At the mBJ level, K3Ta2AsS11 (space group Cc) (on the r2SCAN structure) shows a calculated direct band gap of 2.58 eV. As measured, K3Ta2AsS11 (Cc) has an optical gap of 2.21 eV (powder, electronic absorption spectroscopy).
According to r2SCAN0, K2Cd(CN)4 (space group Fd-3m) has a calculated direct band gap of 8.85 eV.
According to G0W0 from r2SCAN, plus r2SCAN's shift by spin-orbit coupling, half-Heusler LiZnN (r²SCAN-relaxed geometry) has a calculated direct band gap of 1.99 eV. In the lab, it shows a band gap of 1.91 eV (at an unstated temperature).
According to PBE+U, LaNiO2 (space group P4/mmm) has a calculated direct band gap of 0.53 eV.
According to HSE06 with spin-orbit coupling, CsCdInTe3 (space group C2/c, #15) (r2SCAN+rVV10 optimized structure) has a calculated direct band gap of 1.82 eV. When it is measured, the band gap is 1.78 eV (monoclinic).
At the r2SCANh level, crednerite (CuMnO2) (cell and ions relaxed in r2SCAN+U) shows a calculated direct band gap of 1.92 eV.
According to an optimally tuned hybrid with spin-orbit coupling, In4(P2S6)3 (space group P2_1/c, #14) (r2SCAN+rVV10 optimized structure) has a calculated direct band gap of 3.12 eV.
At the HSE06 with spin-orbit coupling level, rhombohedral SbI3 (r2SCAN+rVV10 optimized structure) shows a calculated direct band gap of 2.26 eV. In experiments on it, the band gap is 2.3 eV.
At the HISS level, c-Zr3N4 (space group I-43d, #220) (r²SCAN-relaxed geometry) shows a calculated direct band gap of 2.06 eV. Experimentally, it has a band gap of 1.6 eV (cubic Th3P4 type, direct; spectroscopy combined with theory, soft X-ray spectroscopy).
According to SCAN, CaI2 (space group P-3m1) has a calculated direct band gap of 4.74 eV.
According to HSE06, ZrGeO4 (space group I41/a) has a calculated direct band gap of 5.98 eV.
At the G0W0 from r2SCAN level, SrHI3O9 (space group P2_1/c, #14) (r²SCAN-relaxed geometry) shows a calculated direct band gap of 5.35 eV.
At the rev-vdW-DF2 level, Li(H2SeO3)(HSeO3) (space group Pc, #7) shows a calculated direct band gap of 4.27 eV. Experimentally, it has an optical gap of 4.9 eV (single crystal, 293 K, optical absorption edge).
According to r²SCAN, AgVO2(IO3)2 (space group Pccn, #56) has a calculated direct band gap of 1.48 eV.
At the LDA level, α-CdSO4 (space group Pmn21) shows a calculated direct band gap of 3.82 eV.
At the r2SCANh level, orthorhombic CaH2 shows a calculated direct band gap of 4.91 eV.
According to BEEF-vdW, CsCl-type TlI has a calculated direct band gap of 2.31 eV. In the lab, TlI (Cmcm) shows a band gap of 2.87 eV (single crystal, 2 K, polarised reflectance).
At the CAM-B3LYP level, RbCuZrSe3 (space group Cmcm, #63) (r2SCAN+rVV10 optimized structure) shows a calculated direct band gap of 3.52 eV. In experiments on it, the band gap is 0.95 eV (diffuse reflectance).
At the PBE0 level, defect chalcopyrite HgGa2S4 (r²SCAN-relaxed geometry) shows a calculated direct band gap of 3.32 eV. Experiment gives it a smallest direct gap of 2.84 eV.
At the LC-ωPBE level, BaSn2S5 (space group Pccn) (on the r2SCAN+rVV10 structure) shows a calculated direct band gap of 7.35 eV.
According to B3LYP, chalcopyrite LiGaTe2 (r2SCAN+rVV10 optimized structure) has a calculated direct band gap of 2.91 eV. Experimentally, it has a band gap of 2.31 eV (chalcopyrite).
At the r2SCAN0 level, Ba2BiInS5 (space group Cmc2_1, #36) shows a calculated direct band gap of 3.74 eV.
According to HSE06, corrected for spin-orbit coupling, Pb2Nb2O3(SeO3)4 (space group C2/c, #15) has a calculated direct band gap of 4.03 eV.
At the G0W0 from PBE level, 1T-ZrSe2 (r2SCAN+rVV10 optimized structure) shows a calculated direct band gap of 2.02 eV. In experiments on it, the smallest direct gap is 1.61 eV.
According to DD-RSH-CAM with spin-orbit coupling, NaBaP3O9 (space group P212121) (on the r2SCAN structure) has a calculated direct band gap of 10.43 eV.
According to PBE0, La2Hf2O7 pyrochlore has a calculated direct band gap of 6.69 eV.
According to HSE06, corrected for spin-orbit coupling, PbB4O7 (space group Pmn2_1, #31) has a calculated direct band gap of 5.66 eV.
At the CAM-B3LYP level, NaBa2Cu3S5 (space group C2/m) (on the r2SCAN structure) shows a calculated direct band gap of 4.97 eV.
According to PBE0, M'-YTaO4 (space group P2/c, #13) has a calculated direct band gap of 6.93 eV. As measured, YTaO4 (C2/c) has a band gap of 5.0 eV (transmittance).
At the r2SCANh level, Cr2SiO4 (space group Fddd, #70) shows a calculated direct band gap of 3.58 eV.
According to r2SCAN0, paratellurite (TeO2) (r²SCAN-relaxed geometry) has a calculated direct band gap of 5.21 eV. In experiments on it, the smallest direct gap is 3.79 eV (alpha-TeO2 (paratellurite), powder, diffuse reflectance spectroscopy).
At the r2SCANh level, Li2GeO3 (space group Cmc2_1, #36) shows a calculated direct band gap of 5.57 eV. Measurements on Li2GeO3 (Cmc21) find an optical gap of 6.0 eV.